LDA run on tetragonal Ag₂ZnHfTe₄ (I4̄2m) (remark: doubtful: it includes the strain energy of another functional's geometry) finished: ΔEf = -0.21 eV/atom
r²SCAN run on osbornite (titanium mononitride), +2.4% shear strain between [001] and [110] finished: mean nearest-neighbor separation = 2.116 Å, shortest N–X distance (X in the first shell) = 2.116 Å, longest N–X distance (X = first-shell neighbor) = 2.116 Å
SCAN run on monoclinic ordered AuAlSe₀.₅S₁.₅ (Cm) (remark: doubtful: it includes the strain energy of another functional's geometry) finished: ΔEf = -0.71 eV/atom
r2SCAN+D3(BJ)-ATM run on monoclinic Ca₂In₄S₅O₃ (Cm) finished: electron effective mass = 0.29 m_0
B1WC run on tetragonal MgSO₄ (magnesium sulphate) (I4̄), +0.5% uniaxial strain along [001] finished: computed energy gap = 7.44 eV
LDA run on tetragonal ordered TiPdCuIn₀.₅Al₀.₅ (P4̄m2) finished: density of states N(E) averaged over approximately EF ± 0.2 eV = 0.519 states/eV per atom
LC-ωPBE run on orthorhombic MgZnSiO₄ (Cmc2₁) finished: computed energy gap = 10.83 eV
LDA run on tetragonal Nb₂VC₃ (P4/mmm) (remark: doubtful: it includes the strain energy of another functional's geometry) finished: ΔEf = -0.53 eV/atom
PET-OMat-S (machine-learned potential) run on rhombohedral Be₂Zn₃S₂Te₃ (R3m) finished: bulk modulus B0 = 54 GPa
GGA-PBEsol run on cubic Ba₂LuPO₆ (Fm3̄m), +0.8% biaxial strain in the (001) plane finished: volume = 12.5 A^3/atom
r²SCAN run on tetragonal BaTiN₂ (I4̄2d) finished: unit-cell parameter a = 5.783 Å, c = 8.152 Å, D_calc = 5.194 g/cm^3, mean nearest-neighbor separation = 2.136 Å, average distance from Ba to its 4 nearest neighbors = 2.776 Å
r²SCAN run on In2GaAl3P6 (P31m) finished: D_calc = 3.544 g/cm^3, mean nearest-neighbor separation = 2.391 Å, unit-cell parameter a = 6.859 Å, c = 6.510 Å, mean bond length between the P site and its 4 nearest neighbours = 2.433 Å
r²SCAN run on rhombohedral KBe₂BO₃F₂ (R32), -1.5% biaxial strain in the (10-10) plane finished: lowest optical phonon frequency at Γ (imaginary shown as negative) = 77.23 cm⁻¹, average high-frequency dielectric constant = 2.167, static refractive index n(0) averaged over directions = 1.472; vs measured: unstrained KBe2BO3F2 (R32): refractive index 1.477 (single crystal, at 656.3 nm, in the basal plane)
HSE06 run on purple plague (AuAl₂), -1.5% biaxial strain in the (111) plane finished: volume = 17.9 A^3/atom; vs measured: unstrained AuAl2 (Fm-3m): volume 18.00 Å³/atom (diffraction)
SevenNet-l3i5 (machine-learned potential) run on tetragonal PtCuAl₂ (I4̄m2) finished: volume = 14.0 A^3/atom
r²SCAN run on orthorhombic ordered CsFe₂Se₁.₅S₀.₅ (Amm2) finished: computed energy gap = 0.00 eV
LDA run on La2InSn3Al4 (Amm2), on the lattice of La2InGa3Al4 finished: density of states N(E) averaged over approximately EF ± 0.2 eV = 0.439 states/eV per atom
r²SCAN run on orthorhombic CaLaNi₂Si₄ (Amm2), +3% biaxial strain in the (100) plane, other dimensions held (remark: without LO-TO splitting) finished: top zone-centre optical mode = 359 cm⁻¹
r²SCAN run on trigonal MgCd₂Zn₃Se₆ (P3m1) finished: volume = 25.3 A^3/atom
LDA run on tetragonal WRuCu₂ (I4/mmm) finished: density of states N(E) averaged over approximately EF ± 0.2 eV = 0.556 states/eV per atom, Fermi-surface average of vF = 5.068 10⁵ m/s
r²SCAN run on trigonal Te (tellurium) (P3₁21), at 0.5 GPa finished: unit-cell parameter a = 4.519 Å, c = 5.932 Å, D_calc = 6.060 g/cm^3, mean nearest-neighbor separation = 2.844 Å, shortest Te–X distance (X in the first shell) = 2.844 Å, longest Te–X distance (X = first-shell neighbor) = 2.844 Å; vs measured: Te (P3121) at ambient pressure: a = 4.45, c = 5.91 Å (298 K); Te (hexagonal (trigonal symmetry), P3121) at ambient pressure: density 6.24 g/cm³ (298 K)
GGA-PBEsol run on tetragonal CaMg₂Ag₄ (I4/mmm) finished: ΔEf = -0.25 eV/atom
AFQMC run on tetragonal AgBS₂ (I4̄2d) finished: E_coh = 4.096 eV/atom
MACE-MPA-0+D3(BJ) (machine-learned potential) run on monoclinic TiZrSnS₆ (Cm), +1.6% biaxial strain in the (001) plane, other dimensions held finished: ΔE vs. the undeformed cell = 4.118 meV/atom, ⟨σ∥⟩ (tension positive) = 1.868 GPa
HISS run on tetragonal Pb₄Zr₃O₁₀ (I4/mmm), on the lattice of Ba4Zr3O10 (remark: without LO-TO splitting) finished: top zone-centre optical mode = 678 cm⁻¹
rVV10 run on orthorhombic TaWV₂S₈ (Pmm2), +1.6% biaxial strain in the (010) plane finished: lowest optical phonon frequency at Γ (imaginary shown as negative) = 22.40 cm⁻¹
HSE06 run on VTiCN (R3m) finished: volume = 9.1 A^3/atom
rev-vdW-DF2 run on 1T-tantalum(IV) sulfide (remark: without LO-TO splitting) finished: top zone-centre optical mode = 371 cm⁻¹; vs measured: TaS2 (2H, P63/mmc): highest zone-centre phonon 400 cm⁻¹ (Raman spectroscopy)
SevenNet-l3i5 (machine-learned potential) run on Zr2N2O (I4/mmm) finished: bulk modulus B0 = 142 GPa
PBE0 run on AgAlO2 (P63/mmc), +3.38% shear strain between [11-20] and [0001] finished: computed smallest direct gap = 4.903 eV
GFN1-xTB (tight binding) run on Al5P4As (I-4), at 1 GPa finished: volume = 21.1 A^3/atom
GGA-PBEsol run on tetragonal CsRb₂TaSe₄ (I4̄2m), on the lattice of CsRb2TaPo4 finished: average high-frequency dielectric constant = 3.464, static refractive index n(0) averaged over directions = 1.861, birefringence n∥ − n⊥ relative to the optic axis = 0.018